DFT results

Au8 Ni3 (space group C2/m) / SevenNet-0 (machine-learned potential) (remark: without LO-TO splitting) / highest-frequency Γ mode without LO–TO splitting: 143 cm-1
C3 Nb1 W1 Zr1 (space group P3m1) / mBEEF / atomic volume: 11.2 Å3/atom
TiZnAl (space group P63/mmc), +2% uniaxial strain along [1-100] / DFT-PBEsol (remark: doubtful) / density of states within about 0.2 eV of the Fermi energy: 0.509 states/eV per atom
Mo1 S2 Te2 Ti1 (space group P-6m2), +2.25% biaxial strain in (0001), no Poisson relaxation / DFT (LDA) (remark: doubtful: the smearing may have much effect on the result) / density of states within about 0.2 eV of the Fermi energy: 0.651 states/eV per atom / largest on-site spin moment: 0.000 μB
Ag1 I1 Ni2 O6 (space group R3) / DFT-PBEsol (remark: not the ground state; doubtful: the run may have ended in a false, metastable or unconverged electronic or spin state) / Hill shear modulus: 32.97 GPa / VRH-averaged elastic modulus E: 91.68 GPa / elastic stiffness constant C11: 227.9 GPa / elastic stiffness constant C12: 133.2 GPa / elastic stiffness constant C13: 97.88 GPa / elastic stiffness constant C33: 168.4 GPa
mitrofanovite Pt3Te4 (space group R-3m) / DFT-PBEsol / atomic volume: 23.1 Å3/atom; vs experiment: volume 23.21 Å³/atom (diffraction)
Mo3 Ta3 W2 (space group Imm2), under biaxial strain of +0.5% in the (010) plane / DFT-r2SCAN / density of states within about 0.2 eV of the Fermi energy: 0.521 states/eV per atom / energy difference ΔE with respect to the unstrained lattice: 0.917 meV atom⁻¹ / average of the two in-plane principal stresses (tension taken as positive): 1.894 GPa
Ba1 Sn5 (space group P6/mmm) / HISS (remark: doubtful) / density of states within about 0.2 eV of the Fermi energy: 0.340 states/eV per atom
NaTi2PbO6 (space group C2/c) / MACE-MPA-0 (machine-learned potential) / frequency of the lowest Γ-point optical mode (negative values denote imaginary frequencies): -190.2 cm-1
SiGe4C3 (space group I-42m) / DFT-HSE06 / theoretical lowest direct band-gap energy E_dir: 1.068 eV
Cs3MnCl5 (space group I4/mcm) / HISS / magnetization M: 0.56 Bohr magnetons per atom
Fe2Si (space group P-3m1), -0.8% uniaxial strain along [0001] / LDA+SOC / magnetization M: 0.64 Bohr magnetons per atom
Cd1 K1 Pr1 Se3 (space group Cmcm) / HISS / largest on-site spin moment: 1.992 μB
Hf1 O4 Pt1 (space group Cmmm), initialized in the P2/m phase / rev-vdW-DF2 / formation energy per atom: -2.17 eV/atom
Co2 Hf1 Ir2 Pb2 Zr1 (space group P-4m2) / DFT-HSE06 (remark: doubtful: it relaxed to a cell whose proportions differ from the given one's by over 8%) / theoretical E_g: 0.42 eV
Ag1 Fe2 Sb1 Te4 (space group Aem2), under biaxial strain of -2.4% in the (001) plane / DFT-r2SCAN (remark: doubtful: it relaxed to a cell whose proportions differ from the given one's by over 8%) / largest on-site spin moment: 3.269 μB / energy difference ΔE with respect to the unstrained lattice: 3.280 meV atom⁻¹ / average of the two in-plane principal stresses (tension taken as positive): -0.775 GPa